Simulation summary

Zr6SnBi2 (P-62m) was studied in PET-OMat-S (machine-learned potential), where its mean atomic volume equals 23.8 Å³ per atom. ZrSnSi2O8 (I-4) was studied in PBEsol (remark: doubtful), where its directionally averaged hole effective mass (harmonic mean) equals 1.524 mₑ. Within PET-OMat-S (machine-learned potential), FeN (I4/mmm) is found to have a mean atomic volume of 8.2 Å³ per atom. Experiment gives FeN (F-43m) a volume of 9.99 Å³/atom (diffraction). Within r2SCAN, Sc2Al3P3S3 (Pmm2) is found to have a heat of formation of -1.20 eV atom⁻¹.